Relaxed structures from a DFT study of Ag on Si's site in HfSiO4 (I41/amd)

They can include metastable forms and reference structures, such as a clean host or a free molecule. Learned potentials proposed many of the starting structures, and made any amorphous part.

A periodic cell (AgHf16O64Si15, charge -3), relaxed in r2SCAN with forces of up to 0.13 eV/Å left:
96
Lattice="6.5812 -6.5812 5.9708 6.5812 6.5812 5.9708 -6.5812 -6.5812 5.9708" pbc="T T T"
O 1.213 -1.629 2.647
O -1.241 -1.624 2.69
Si 0.005 -1.648 3.725
Hf 3.157 1.645 3.771
O 3.279 -2.857 4.151
O 3.302 -0.438 4.158
O 0.002 -2.902 4.777
O 0.111 -0.528 4.892
Hf 0.009 -4.955 5.22
Si 3.295 -1.65 5.226
O -4.422 -5.023 5.555
O 2.08 -4.946 5.643
O 4.496 -4.889 5.632
O -2.044 -4.945 5.662
O 4.522 1.648 5.667
O 2.084 1.641 5.768
O 2.096 -1.664 6.318
O 4.508 -1.664 6.299
Hf 6.601 -1.657 6.611
Si -3.295 -4.943 6.717
Si 3.298 -4.94 6.731
Hf 0.012 -1.664 6.704
Hf 6.577 5.062 6.669
O 7.007 -3.544 6.75
Si 3.331 1.648 6.761
O 6.624 -6.203 6.898
O 0.006 -6.158 7.111
O 0.015 -3.739 7.116
O 6.599 0.445 7.123
O 6.576 2.877 7.143
O -3.316 -6.155 7.79
O 3.275 -6.175 7.773
O -3.316 -3.7 7.754
O 3.235 -3.721 7.803
O 3.339 0.416 7.82
O 3.339 2.867 7.834
Hf -3.322 -8.201 8.205
Hf 3.29 -8.214 8.209
Si -0.016 -4.951 8.211
Ag 5.951 -4.36 8.222
Hf 3.299 -1.658 8.206
Si 6.59 1.655 8.2
O 1.202 -8.189 8.567
O -1.246 -8.144 8.557
O -1.228 -1.706 8.574
O 1.223 -1.695 8.593
O 5.363 -1.606 8.607
O 7.816 -1.634 8.64
O 1.195 -4.961 9.289
O -1.237 -4.935 9.268
O 5.377 1.626 9.294
O 7.796 1.628 9.301
O 7.84 -4.972 9.512
Si -0.028 -8.177 9.626
Si -0.011 -1.69 9.649
O 5.176 -5.445 9.689
Si 6.58 -1.663 9.68
Hf 3.302 1.63 9.707
Hf 9.887 1.651 9.724
Hf 3.3 -4.962 9.797
O 3.277 -9.463 10.14
O 3.159 -7.05 10.1
O 3.305 -2.865 10.107
O 9.879 -2.853 10.108
O 3.302 -0.452 10.1
O 9.891 -0.426 10.127
O -0.085 -9.426 10.601
O -0.014 -0.443 10.641
O -0.009 -6.988 10.738
O -0.007 -2.881 10.744
O 6.531 -2.861 10.779
O 6.581 -0.443 10.768
Hf 6.586 -5.004 11.141
Hf 0.057 -11.527 11.244
Si 3.283 -8.228 11.189
Hf -0.026 -4.916 11.19
Si 3.291 -1.656 11.186
Si 9.873 -1.65 11.19
O 2.048 -4.934 11.64
O 4.486 -4.814 11.783
O 4.523 -8.211 12.234
O 2.107 -8.129 12.284
O 2.077 -1.666 12.25
O 8.647 -1.664 12.25
O 11.075 -1.657 12.275
O 4.496 -1.643 12.264
Hf 6.571 -1.668 12.655
Si 3.237 -4.905 12.754
O 6.576 -6.179 13.123
O 6.595 -3.697 13.132
O 3.255 -6.144 13.805
O 3.189 -3.695 13.831
Hf 3.273 -8.231 14.172
Si 6.577 -4.937 14.177
O 5.336 -4.941 15.221
O 7.819 -4.948 15.228

A periodic cell (AgHf16O64Si15, charge -1), relaxed in r2SCAN with forces of up to 0.33 eV/Å left:
96
Lattice="6.5812 -6.5812 5.9708 6.5812 6.5812 5.9708 -6.5812 -6.5812 5.9708" pbc="T T T"
O 1.199 -1.605 2.631
O -1.236 -1.614 2.681
Si 0.003 -1.629 3.731
Hf 3.188 1.654 3.74
O 3.283 -2.847 4.133
O 3.276 -0.423 4.159
O 0.006 -2.878 4.784
O 0.094 -0.487 4.88
Hf -0.006 -4.938 5.221
Si 3.301 -1.646 5.222
O -4.457 -5.04 5.562
O 4.496 -4.879 5.614
O 4.508 1.65 5.647
O -2.063 -4.947 5.657
O 2.07 -4.923 5.659
O 2.081 1.618 5.731
O 2.11 -1.698 6.329
O 4.529 -1.645 6.286
Hf 6.618 -1.593 6.63
Si 3.305 -4.957 6.718
Si -3.313 -4.947 6.71
Hf 0.014 -1.661 6.703
Si 3.32 1.633 6.749
Hf 6.567 5.029 6.698
O 6.945 -3.587 6.776
O 6.455 -6.155 6.906
O -0.011 -6.154 7.112
O -0.008 -3.729 7.112
O 6.569 0.452 7.139
O 6.566 2.889 7.14
O 3.274 -6.179 7.779
O -3.335 -6.143 7.808
O 3.409 -3.764 7.833
O -3.329 -3.707 7.758
O 3.349 0.402 7.811
O 3.316 2.849 7.824
Hf -3.317 -8.206 8.205
Hf 3.287 -8.235 8.208
Si -0.036 -4.941 8.199
Ag 6.147 -4.507 8.206
Hf 3.303 -1.666 8.207
Si 6.58 1.674 8.212
O -1.24 -8.161 8.586
O 1.207 -8.191 8.572
O 5.404 -1.779 8.577
O -1.212 -1.678 8.59
O 1.238 -1.711 8.601
O 7.817 -1.632 8.633
O -1.25 -4.925 9.272
O 1.185 -4.931 9.272
O 5.368 1.648 9.299
O 7.792 1.648 9.3
O 7.794 -4.824 9.505
Si -0.012 -8.179 9.643
O 5.222 -5.305 9.637
Si 0.006 -1.681 9.663
Si 6.595 -1.668 9.694
Hf 3.3 1.624 9.713
Hf 9.872 1.657 9.715
Hf 3.228 -4.978 9.781
O 3.279 -9.465 10.132
O 3.209 -7.042 10.106
O 3.283 -2.891 10.127
O 9.893 -2.852 10.101
O 3.339 -0.472 10.082
O 9.891 -0.419 10.136
O -0.025 -9.417 10.657
O 0.003 -6.977 10.747
O 0.021 -0.441 10.681
O -0.012 -2.868 10.766
O 6.522 -2.859 10.797
O 6.558 -0.432 10.752
Hf 0.033 -11.532 11.16
Si 3.293 -8.236 11.191
Hf 6.591 -4.975 11.222
Hf -0.039 -4.901 11.192
Si 3.285 -1.663 11.189
Si 9.872 -1.652 11.191
O 2.036 -4.948 11.636
O 4.477 -4.919 11.727
O 4.523 -8.221 12.249
O 8.64 -1.667 12.247
O 2.099 -8.151 12.276
O 11.072 -1.676 12.282
O 2.062 -1.635 12.253
O 4.486 -1.647 12.279
Si 3.237 -4.931 12.739
Hf 6.563 -1.654 12.666
O 6.588 -6.176 13.128
O 6.577 -3.712 13.117
O 3.248 -6.15 13.81
O 3.217 -3.703 13.796
Hf 3.291 -8.231 14.174
Si 6.577 -4.939 14.176
O 5.35 -4.936 15.236
O 7.815 -4.948 15.226

A periodic cell (AgHf16O64Si15, charge +1), relaxed in r2SCAN with forces of up to 0.27 eV/Å left:
96
Lattice="6.5812 -6.5812 5.9708 6.5812 6.5812 5.9708 -6.5812 -6.5812 5.9708" pbc="T T T"
O -1.21 -1.582 2.637
O 1.196 -1.584 2.637
Si -0.007 -1.619 3.737
Hf 3.346 1.644 3.737
O 3.28 -2.847 4.135
O 3.292 -0.415 4.152
O -0.007 -2.862 4.786
O -0.001 -0.441 4.857
Hf -0.007 -4.936 5.218
Si 3.29 -1.64 5.222
O -4.498 -4.944 5.58
O 4.498 -4.927 5.596
O 4.519 1.647 5.634
O -2.078 -4.937 5.656
O 2.073 -4.935 5.653
O 2.075 1.647 5.728
O 2.082 -1.656 6.309
O 4.516 -1.639 6.292
Si -3.323 -4.937 6.703
Si 3.311 -4.937 6.708
Hf -0.007 -1.662 6.699
Hf 6.578 -1.568 6.695
Si 3.329 1.646 6.744
Hf 6.577 4.871 6.702
O 6.583 -6.171 6.785
O 6.645 -3.684 6.775
O -0.005 -6.149 7.105
O -0.005 -3.724 7.107
O 6.573 0.445 7.141
O 6.572 2.854 7.144
O -3.36 -6.138 7.806
O 3.338 -6.141 7.805
O -3.359 -3.733 7.803
O 3.35 -3.736 7.811
O 3.338 0.422 7.809
O 3.338 2.866 7.812
Hf -3.304 -8.222 8.204
Hf 3.287 -8.225 8.208
Si -0.01 -4.936 8.178
Ag 6.547 -4.91 8.204
Hf 3.288 -1.648 8.207
Si 6.576 1.648 8.232
O -1.23 -8.164 8.596
O 1.215 -8.171 8.597
O -1.228 -1.703 8.598
O 1.216 -1.7 8.601
O 5.374 -1.714 8.6
O 7.781 -1.7 8.61
O -1.214 -4.935 9.269
O 1.192 -4.936 9.271
O 5.362 1.645 9.303
O 7.787 1.645 9.307
O 5.32 -4.994 9.637
O 7.807 -4.932 9.626
Si -0.008 -8.176 9.661
Hf 3.205 -4.938 9.723
Si -0.008 -1.692 9.665
Si 6.574 -1.673 9.705
Hf 3.302 1.644 9.711
Hf 9.849 1.647 9.708
O 3.292 -9.431 10.105
O 3.271 -6.997 10.121
O 3.277 -2.877 10.12
O 9.875 -2.874 10.118
O 3.296 -0.444 10.101
O 9.865 -0.44 10.109
O -0.019 -9.429 10.676
O -0.013 -0.438 10.682
O -0.007 -6.985 10.771
O -0.009 -2.881 10.775
O 6.563 -2.859 10.817
O 6.572 -0.432 10.758
Hf 0.001 -11.515 11.034
Si 3.28 -8.222 11.191
Hf -0.007 -4.933 11.195
Si 3.279 -1.651 11.19
Si 9.871 -1.652 11.192
Hf 6.569 -4.941 11.349
O 2.042 -4.935 11.612
O 4.485 -4.929 11.711
O 2.054 -8.214 12.259
O 4.489 -8.232 12.276
O 2.053 -1.653 12.259
O 11.094 -1.655 12.265
O 4.486 -1.64 12.278
O 8.659 -1.643 12.275
Si 3.231 -4.935 12.724
Hf 6.571 -1.631 12.667
O 6.574 -6.172 13.139
O 6.573 -3.699 13.138
O 3.225 -6.16 13.786
O 3.222 -3.711 13.786
Hf 3.279 -8.229 14.173
Si 6.572 -4.935 14.177
O 5.336 -4.935 15.217
O 7.81 -4.935 15.214

A periodic cell (AgHf16O64Si15, charge -2, atomic moments summing to 0.9 μB), relaxed in r2SCAN with forces of up to 0.44 eV/Å left:
96
Lattice="6.5812 -6.5812 5.9708 6.5812 6.5812 5.9708 -6.5812 -6.5812 5.9708" pbc="T T T"
O 1.205 -1.618 2.641
O -1.238 -1.615 2.684
Si 0.003 -1.637 3.728
Hf 3.167 1.645 3.759
O 3.286 -2.853 4.143
O 3.289 -0.432 4.159
O 0.003 -2.889 4.781
O 0.088 -0.503 4.885
Hf 0.001 -4.944 5.219
Si 3.298 -1.649 5.224
O -4.44 -5.033 5.556
O 4.5 -4.889 5.626
O -2.054 -4.946 5.66
O 2.076 -4.931 5.654
O 4.512 1.649 5.656
O 2.079 1.627 5.757
O 2.102 -1.683 6.322
O 4.519 -1.651 6.29
Hf 6.612 -1.618 6.607
Si -3.307 -4.946 6.713
Si 3.305 -4.95 6.726
O 6.965 -3.545 6.74
Hf 0.011 -1.661 6.699
Hf 6.575 5.051 6.681
Si 3.325 1.638 6.757
O 6.548 -6.187 6.893
O -0.002 -6.155 7.107
O 0.001 -3.732 7.112
O 6.578 0.45 7.135
O 6.568 2.884 7.144
O 3.275 -6.177 7.778
O -3.324 -6.149 7.799
O -3.327 -3.705 7.756
O 3.342 -3.747 7.825
O 3.348 0.408 7.818
O 3.33 2.857 7.83
Hf -3.322 -8.203 8.206
Hf 3.292 -8.224 8.211
Si -0.029 -4.945 8.202
Ag 6.108 -4.469 8.205
Hf 3.303 -1.665 8.206
Si 6.584 1.667 8.21
O 1.206 -8.184 8.564
O -1.244 -8.144 8.565
O -1.219 -1.692 8.582
O 1.231 -1.711 8.593
O 5.385 -1.706 8.587
O 7.816 -1.636 8.635
O -1.245 -4.929 9.268
O 1.188 -4.94 9.276
O 5.37 1.639 9.299
O 7.794 1.64 9.304
O 7.825 -4.912 9.518
Si -0.02 -8.171 9.626
O 5.183 -5.325 9.671
Si 0 -1.686 9.654
Si 6.588 -1.667 9.685
Hf 3.3 1.627 9.714
Hf 9.878 1.653 9.723
Hf 3.256 -4.972 9.807
O 3.278 -9.464 10.136
O 3.191 -7.045 10.105
O 3.289 -2.881 10.122
O 9.888 -2.854 10.103
O 3.323 -0.463 10.089
O 9.891 -0.424 10.135
O -0.057 -9.419 10.612
O -0.002 -6.977 10.737
O 0.012 -0.44 10.654
O -0.011 -2.874 10.756
O 6.528 -2.862 10.785
O 6.568 -0.438 10.758
Hf 0.047 -11.526 11.196
Si 3.29 -8.232 11.191
Hf 6.583 -4.989 11.186
Hf -0.036 -4.905 11.192
Si 3.287 -1.659 11.187
Si 9.874 -1.654 11.191
O 2.034 -4.942 11.646
O 4.476 -4.887 11.771
O 4.522 -8.221 12.246
O 8.644 -1.67 12.248
O 2.102 -8.133 12.276
O 11.074 -1.668 12.278
O 2.071 -1.649 12.253
O 4.491 -1.647 12.269
Hf 6.566 -1.66 12.657
Si 3.228 -4.923 12.756
O 6.584 -6.179 13.129
O 6.58 -3.705 13.122
O 3.241 -6.149 13.818
O 3.201 -3.699 13.816
Hf 3.281 -8.234 14.17
Si 6.576 -4.937 14.177
O 5.344 -4.941 15.232
O 7.818 -4.944 15.224

A periodic cell (AgHf16O64Si15, atomic moments summing to 0.9 μB), relaxed in r2SCAN with forces of up to 0.20 eV/Å left:
96
Lattice="6.5812 -6.5812 5.9708 6.5812 6.5812 5.9708 -6.5812 -6.5812 5.9708" pbc="T T T"
O 1.195 -1.599 2.632
O -1.225 -1.61 2.672
Si 0.003 -1.631 3.74
Hf 3.271 1.649 3.72
O 3.283 -2.844 4.133
O 3.277 -0.418 4.158
O 0.003 -2.879 4.788
O 0.087 -0.481 4.883
Hf -0.004 -4.938 5.22
Si 3.299 -1.644 5.224
O -4.463 -5.031 5.558
O 4.509 -4.887 5.619
O 4.503 1.652 5.631
O -2.063 -4.946 5.653
O 2.074 -4.922 5.657
O 2.07 1.638 5.679
O 2.106 -1.696 6.331
O 4.529 -1.643 6.287
Hf 6.611 -1.58 6.645
Si 3.308 -4.953 6.714
Si -3.312 -4.946 6.701
Hf 0.012 -1.663 6.71
Si 3.303 1.638 6.725
Hf 6.571 4.947 6.719
O 6.937 -3.606 6.771
O 6.475 -6.13 6.907
O -0.006 -6.152 7.109
O -0.005 -3.725 7.116
O 6.566 0.452 7.136
O 6.566 2.878 7.144
O 3.285 -6.171 7.785
O -3.343 -6.138 7.809
O 3.414 -3.764 7.834
O -3.333 -3.718 7.769
O 3.326 0.41 7.791
O 3.307 2.85 7.807
Hf -3.311 -8.214 8.206
Hf 3.283 -8.235 8.208
Si -0.024 -4.94 8.191
Ag 6.238 -4.599 8.206
Hf 3.298 -1.661 8.206
Si 6.579 1.662 8.22
O -1.239 -8.157 8.587
O 1.206 -8.188 8.575
O 5.402 -1.777 8.578
O -1.212 -1.668 8.605
O 1.229 -1.688 8.621
O 7.81 -1.647 8.627
O -1.239 -4.928 9.268
O 1.186 -4.928 9.275
O 5.363 1.644 9.296
O 7.791 1.644 9.302
O 7.769 -4.839 9.505
Si -0.012 -8.172 9.644
O 5.244 -5.299 9.641
Si 0 -1.664 9.686
Si 6.591 -1.67 9.697
Hf 3.302 1.627 9.704
Hf 9.865 1.655 9.718
Hf 3.219 -4.972 9.768
O 3.282 -9.461 10.124
O 3.22 -7.035 10.109
O 3.282 -2.89 10.125
O 9.89 -2.86 10.101
O 3.335 -0.467 10.081
O 9.887 -0.424 10.132
O -0.028 -9.411 10.663
O 0.001 -0.431 10.732
O 0.001 -6.974 10.751
O -0.014 -2.864 10.78
O 6.526 -2.871 10.791
O 6.56 -0.436 10.754
Hf 0.036 -11.498 11.112
Si 3.293 -8.236 11.191
Hf -0.03 -4.911 11.192
Si 3.282 -1.66 11.188
Si 9.874 -1.654 11.191
Hf 6.554 -4.978 11.271
O 2.031 -4.944 11.632
O 4.468 -4.915 11.72
O 2.092 -8.163 12.273
O 4.518 -8.225 12.258
O 8.644 -1.667 12.251
O 11.08 -1.67 12.281
O 2.057 -1.638 12.254
O 4.483 -1.644 12.279
Si 3.229 -4.931 12.738
Hf 6.564 -1.646 12.663
O 6.582 -6.169 13.129
O 6.57 -3.709 13.117
O 3.245 -6.15 13.807
O 3.215 -3.703 13.796
Hf 3.292 -8.225 14.173
Si 6.571 -4.933 14.177
O 5.348 -4.931 15.236
O 7.808 -4.942 15.224

A periodic cell (AgHf16O64Si15, charge +1), relaxed in r2SCAN with forces of up to 0.29 eV/Å left:
96
Lattice="6.5812 -6.5812 5.9708 6.5812 6.5812 5.9708 -6.5812 -6.5812 5.9708" pbc="T T T"
O -1.213 -1.666 2.646
O 1.189 -1.609 2.616
Si 0 -1.644 3.739
Hf 3.392 1.597 3.833
O 3.287 -2.886 4.131
O 3.29 -0.466 4.139
O 0.008 -2.89 4.783
O 0.024 -0.491 4.874
Hf 0.013 -4.935 5.215
Si 3.261 -1.672 5.214
O 4.502 -5.056 5.557
O -2.107 -4.939 5.632
O 2.087 -4.925 5.634
O -4.596 -4.977 5.701
O 4.574 1.618 5.676
O 2.123 1.598 5.809
O 2.07 -1.693 6.328
O 4.486 -1.582 6.26
Hf 6.534 -1.559 6.557
Si -3.316 -4.97 6.721
Si 3.332 -4.963 6.692
O 6.283 -3.558 6.663
Hf 0.003 -1.647 6.732
Si 3.377 1.623 6.789
Hf 6.568 4.8 6.756
O 0.002 -6.132 7.073
O -0.003 -3.702 7.12
O 6.632 0.432 7.127
O 6.586 2.836 7.128
O -3.289 -6.172 7.804
O 3.275 -6.169 7.783
O -3.354 -3.743 7.804
O 3.382 -3.747 7.778
O 3.39 2.858 7.836
O 3.38 0.411 7.861
Ag 7.264 -4.185 8.149
Hf -3.287 -8.234 8.192
Hf 3.28 -8.234 8.205
O 5.985 -5.675 8.189
Si 0.019 -4.93 8.171
Hf 3.292 -1.661 8.208
Si 6.594 1.618 8.221
O -1.227 -8.127 8.533
O 1.222 -8.118 8.522
O 7.773 -1.922 8.585
O 5.361 -1.619 8.572
O -1.208 -1.581 8.67
O 1.214 -1.586 8.672
O -1.171 -4.927 9.272
O 1.232 -4.924 9.252
O 5.385 1.624 9.3
O 7.811 1.642 9.284
O 5.35 -5.27 9.397
Si 0.002 -8.111 9.572
Hf 3.266 -4.965 9.68
O 7.994 -5.036 9.666
Si 6.544 -1.698 9.669
Hf 3.312 1.625 9.717
Hf 9.861 1.623 9.678
Si 0.007 -1.563 9.765
O 3.259 -9.467 10.126
O 3.26 -7.038 10.111
O 3.285 -2.878 10.091
O 9.962 -2.889 10.123
O 9.809 -0.467 10.077
O 3.268 -0.438 10.135
O 0.024 -9.372 10.543
O 0.001 -6.949 10.713
O 6.494 -2.917 10.738
O 6.633 -0.462 10.722
O -0.001 -2.833 10.797
O -0.002 -0.384 10.934
Hf -0.045 -11.368 11.02
Si 3.277 -8.246 11.197
Hf 6.65 -5.001 11.242
Hf 0.045 -4.908 11.16
Si 3.268 -1.671 11.185
Si 9.886 -1.667 11.182
O 2.082 -4.93 11.591
O 4.518 -4.945 11.571
O 4.493 -1.661 12.245
O 8.662 -1.709 12.239
O 4.497 -8.261 12.288
O 2.054 -8.228 12.264
O 2.052 -1.672 12.276
O 11.099 -1.619 12.277
Hf 6.576 -1.643 12.62
Si 3.312 -4.945 12.662
O 6.58 -6.157 13.105
O 6.597 -3.695 13.086
O 3.282 -6.169 13.741
O 3.296 -3.732 13.746
Si 6.604 -4.916 14.138
Hf 3.326 -8.234 14.175
O 5.369 -4.926 15.198
O 7.816 -4.931 15.22

A periodic cell (AgHf16O64Si15, charge +1, atomic moments summing to 1.8 μB), relaxed in r2SCAN with forces of up to 0.28 eV/Å left:
96
Lattice="6.5812 -6.5812 5.9708 6.5812 6.5812 5.9708 -6.5812 -6.5812 5.9708" pbc="T T T"
O -1.201 -1.637 2.63
O 1.196 -1.581 2.624
Si 0 -1.641 3.739
O 1.391 1.327 3.687
Hf 3.36 1.595 3.861
O 3.281 -2.893 4.133
O 3.35 -0.476 4.15
O 0.018 -2.89 4.776
O -0.061 -0.479 4.87
Hf 0.012 -4.942 5.209
Si 3.27 -1.682 5.22
O 4.488 -5.043 5.57
O -2.092 -4.934 5.63
O 2.072 -4.927 5.628
O -4.566 -4.976 5.681
O 4.564 1.628 5.682
O 2.131 1.661 5.828
O 2.058 -1.664 6.311
O 4.483 -1.619 6.282
Hf 6.545 -1.61 6.59
Si -3.296 -4.978 6.716
Si 3.305 -4.961 6.695
O 6.295 -3.608 6.708
Hf -0.007 -1.644 6.74
Hf 6.58 4.787 6.744
Si 3.384 1.638 6.808
O -0.013 -6.128 7.081
O -0.015 -3.697 7.126
O 6.598 0.427 7.109
O 6.6 2.828 7.138
O -3.264 -6.187 7.786
O 3.218 -6.167 7.785
O -3.341 -3.737 7.789
O 3.334 -3.748 7.786
O 3.374 0.414 7.861
O 3.407 2.865 7.856
O 5.748 -5.619 8.119
Ag 7.493 -4.249 8.091
Hf -3.276 -8.235 8.194
Hf 3.283 -8.229 8.201
Si -0.017 -4.927 8.175
Hf 3.294 -1.66 8.212
Si 6.593 1.597 8.219
O -1.216 -8.142 8.532
O 1.227 -8.109 8.529
O 5.353 -1.658 8.592
O 7.794 -1.738 8.584
O -1.207 -1.582 8.676
O 1.213 -1.588 8.675
O 5.316 -5.212 9.302
O -1.198 -4.928 9.281
O 1.194 -4.923 9.266
O 5.389 1.616 9.303
O 7.816 1.611 9.275
Si 0.008 -8.113 9.58
Hf 3.189 -4.957 9.692
Si 6.566 -1.687 9.661
Hf 3.313 1.628 9.724
Hf 9.865 1.622 9.676
Si 0.006 -1.56 9.77
O 3.28 -9.454 10.122
O 3.281 -7.026 10.112
O 3.27 -2.884 10.093
O 9.908 -2.887 10.117
O 9.842 -0.455 10.086
O 3.283 -0.443 10.137
O 0.043 -9.372 10.55
O -0.008 -6.956 10.722
O 6.572 -2.936 10.703
O 6.599 -0.472 10.748
O 0.003 -2.839 10.799
O 0.001 -0.391 10.947
Hf -0.045 -11.362 11.038
Si 3.288 -8.241 11.197
Hf 6.691 -4.984 11.246
Hf 0.022 -4.929 11.174
Si 3.275 -1.675 11.187
Si 9.885 -1.664 11.18
O 4.526 -4.937 11.54
O 2.081 -4.939 11.594
O 4.505 -1.685 12.238
O 8.666 -1.69 12.244
O 4.498 -8.257 12.296
O 2.059 -8.232 12.253
O 2.063 -1.678 12.279
O 11.099 -1.638 12.274
Si 3.335 -4.939 12.65
Hf 6.583 -1.636 12.624
O 6.598 -6.145 13.103
O 6.606 -3.687 13.088
O 3.312 -6.16 13.732
O 3.302 -3.73 13.738
Si 6.612 -4.907 14.147
Hf 3.311 -8.216 14.175
O 5.374 -4.912 15.205
O 7.828 -4.921 15.221

A periodic cell (AgHf16O64Si15, atomic moments summing to 0.9 μB), relaxed in r2SCAN with forces of up to 0.29 eV/Å left:
96
Lattice="6.5812 -6.5812 5.9708 6.5812 6.5812 5.9708 -6.5812 -6.5812 5.9708" pbc="T T T"
O 0.357 0.305 0.807
O -1.165 -1.522 2.621
O 1.247 -1.631 2.667
Si 0.03 -1.622 3.735
Hf 3.288 1.643 3.726
O 3.327 -0.427 4.14
O 3.324 -2.862 4.172
O 0.002 -2.857 4.791
O -0.042 -0.425 4.833
Hf 0.014 -4.934 5.229
Si 3.315 -1.633 5.231
O 4.527 -4.987 5.63
O -4.441 -4.843 5.563
O 4.518 1.639 5.635
O -2.044 -4.927 5.661
O 2.094 -4.946 5.669
O 2.085 1.654 5.681
O 2.086 -1.626 6.29
O 4.522 -1.619 6.32
Si -3.294 -4.926 6.708
Si 3.327 -4.918 6.726
Hf 6.593 -1.653 6.733
Hf 0.004 -1.647 6.697
Si 3.314 1.649 6.73
Hf 6.626 4.865 6.652
O 6.53 -3.736 6.924
O 0.013 -6.147 7.126
O 0.011 -3.722 7.117
O 6.586 2.836 7.148
O 6.585 0.413 7.154
O -3.312 -6.157 7.773
O 3.426 -6.112 7.84
O -3.324 -3.733 7.817
O 3.319 -3.7 7.795
O 3.321 0.438 7.811
O 3.339 2.876 7.798
Hf -3.274 -8.227 8.214
Hf 3.314 -8.216 8.217
Ag 6.211 -5.314 8.214
Si -0.008 -4.932 8.199
Hf 3.303 -1.639 8.217
Si 6.598 1.629 8.233
O -1.196 -8.206 8.618
O 1.243 -8.187 8.631
O -1.218 -1.718 8.594
O 1.225 -1.691 8.583
O 7.796 -1.68 8.614
O 5.372 -1.675 8.659
O -1.224 -4.942 9.277
O 1.199 -4.941 9.284
O 5.381 1.646 9.305
O 7.808 1.645 9.314
O 7.782 -5.029 9.505
Si 0.016 -8.213 9.699
O 5.253 -4.589 9.654
Si 0.008 -1.702 9.652
Si 6.603 -1.658 9.722
Hf 9.884 1.639 9.73
Hf 3.322 1.662 9.711
Hf 3.23 -4.905 9.782
O 3.347 -9.405 10.089
O 3.304 -6.982 10.136
O 9.88 -2.872 10.137
O 3.235 -2.839 10.118
O 3.295 -0.412 10.134
O 9.879 -0.447 10.114
O 0.02 -9.444 10.745
O -0.01 -0.462 10.664
O 0.004 -7.009 10.794
O 0.018 -2.9 10.76
O 6.609 -0.41 10.772
O 6.687 -2.81 10.864
Hf 0.056 -11.537 11.122
Si 3.3 -8.211 11.197
Hf -0.015 -4.962 11.202
Si 3.31 -1.637 11.2
Si 9.898 -1.648 11.204
Hf 6.571 -4.896 11.281
O 2.047 -4.928 11.641
O 4.486 -4.956 11.74
O 2.076 -8.227 12.263
O 4.501 -8.232 12.288
O 2.109 -1.717 12.281
O 4.535 -1.649 12.267
O 8.706 -1.603 12.314
O 11.127 -1.643 12.266
Hf 6.609 -1.627 12.691
Si 3.245 -4.94 12.75
O 6.589 -6.164 13.125
O 6.597 -3.706 13.137
O 3.231 -6.166 13.808
O 3.256 -3.722 13.819
Hf 3.291 -8.237 14.183
Si 6.587 -4.942 14.186
O 5.366 -4.942 15.249
O 7.824 -4.935 15.235

A periodic cell (AgHf16O64Si15, charge -1), relaxed in r2SCAN with forces of up to 0.31 eV/Å left:
96
Lattice="6.5812 -6.5812 5.9708 6.5812 6.5812 5.9708 -6.5812 -6.5812 5.9708" pbc="T T T"
O -1.179 -1.561 2.61
O 1.239 -1.627 2.689
Si -0.003 -1.622 3.736
O 1.278 1.223 3.67
Hf 3.281 1.604 3.781
O 3.371 -0.461 4.131
O 3.311 -2.888 4.176
O -0.013 -2.873 4.785
O -0.142 -0.474 4.878
Hf -0.001 -4.937 5.224
Si 3.287 -1.65 5.225
O 4.463 -5.075 5.573
O -4.47 -4.807 5.58
O 2.064 -4.952 5.664
O -2.065 -4.924 5.666
O 4.528 1.634 5.654
O 2.097 1.684 5.748
O 2.049 -1.625 6.274
O 4.476 -1.569 6.319
Si -3.314 -4.939 6.715
Si 3.315 -4.94 6.714
Hf -0.03 -1.657 6.702
Hf 6.543 -1.655 6.668
Hf 6.617 4.971 6.678
O 6.955 -6.197 6.8
O 6.166 -3.658 6.78
Si 3.337 1.659 6.763
O 0.004 -6.15 7.117
O -0.001 -3.727 7.117
O 6.575 0.43 7.143
O 6.589 2.869 7.143
O -3.303 -6.178 7.765
O 3.375 -6.117 7.84
O -3.386 -3.763 7.844
O 3.307 -3.699 7.762
O 3.321 0.442 7.837
O 3.366 2.887 7.822
Hf -3.284 -8.239 8.21
Hf 3.321 -8.198 8.212
Si 0.006 -4.938 8.204
Ag 6.681 -4.837 8.21
Hf 3.28 -1.639 8.211
Si 6.581 1.65 8.216
O -1.203 -8.197 8.582
O 1.243 -8.151 8.598
O -1.246 -1.726 8.6
O 1.201 -1.678 8.584
O 7.755 -1.739 8.578
O 5.341 -1.658 8.655
O -1.214 -4.942 9.278
O 1.223 -4.93 9.278
O 5.368 1.648 9.302
O 7.792 1.642 9.304
O 5.321 -4.564 9.621
Si 0.014 -8.181 9.656
Hf 3.327 -4.903 9.744
Si -0.017 -1.693 9.659
Si 6.579 -1.669 9.706
Hf 9.861 1.616 9.716
Hf 3.297 1.671 9.72
O 3.326 -9.404 10.088
O 3.304 -6.986 10.138
O 9.859 -2.891 10.137
O 3.22 -2.836 10.101
O 9.829 -0.475 10.087
O 3.268 -0.407 10.146
O 0.037 -9.422 10.669
O -0.045 -0.451 10.67
O -0.012 -6.991 10.765
O 0.009 -2.88 10.767
O 6.712 -2.826 10.84
O 6.594 -0.422 10.757
Hf -0.005 -11.523 11.131
Si 3.277 -8.217 11.195
Hf 0.008 -4.932 11.197
Si 9.882 -1.66 11.196
Si 3.291 -1.646 11.195
Hf 6.574 -4.943 11.261
O 2.057 -4.927 11.624
O 4.486 -4.98 11.723
O 4.529 -1.669 12.245
O 4.462 -8.273 12.305
O 2.044 -8.24 12.252
O 2.102 -1.717 12.29
O 8.695 -1.611 12.303
O 11.113 -1.634 12.254
Si 3.244 -4.954 12.734
Hf 6.607 -1.64 12.672
O 6.575 -6.173 13.133
O 6.587 -3.705 13.131
O 3.212 -6.184 13.793
O 3.258 -3.736 13.807
Hf 3.259 -8.258 14.178
Si 6.58 -4.938 14.181
O 5.345 -4.944 15.229
O 7.813 -4.932 15.231
